Calculations on TiAgGa₂ (space group P4/mmm, tetragonal) (lattice fixed to that of ZrAgGa₂) with DFT-r2SCAN yield a lowest optical phonon at the zone centre (negative if imaginary) of 84.99 cm⁻¹.
Calculations on H₄PbNCl₃ (space group R3, rhombohedral) (at 12 GPa) with GW (G0W0 from PBE) yield a calculated band gap of 4.87 eV.
With HLE16, we obtain for wurtzite cadmium(II) oxide a calculated smallest direct gap of 1.672 eV. Experimentally, CdO (Fm-3m) has a smallest direct gap of 2.28 eV (100 K, thermoreflectance).
Calculations on Ga₃BP₄ (space group Pmm2, orthorhombic) with DFT (LDA) yield a formation energy of -0.32 eV/atom.
Calculations on Cs₂I₂S₅O (space group Cm, monoclinic) with DFT-HSE06 yield a mean electron effective mass of 0.44 m_e.
With N12-SX, we obtain for MgCdZnTe₃ (space group P6₃mc, hexagonal) a calculated band gap of 1.89 eV.
With rVV10, we obtain for HfZrSe₂Te₂ (space group Cm, monoclinic) a density of states within about 0.2 eV of the Fermi level of 0.201 states/eV per atom.
With DFT-r2SCAN, we obtain for dihafnium silicide (space group I4/mcm, tetragonal) (ε_biax = +2.4% in the (001) plane) (remark: doubtful) a density of states within about 0.2 eV of the Fermi level of 0.301 states/eV per atom.
With HSEsol, we obtain for BaAgS₂ (space group P4/mmm, tetragonal) a volume of 25.1 Å³/atom.
With DFT-HSE06, we obtain for RbCl₂ (space group I4/mmm, tetragonal) a lowest optical phonon at the zone centre (negative if imaginary) of 28.95 cm⁻¹.
Calculations on Ba2TeH2 (space group I4/mmm) with DD-r2SCANH yield a calculated band gap of 3.00 eV.
With DFT (LDA), we obtain for WZrGe₂ (space group P-6m2, hexagonal) a formation energy of -0.20 eV/atom.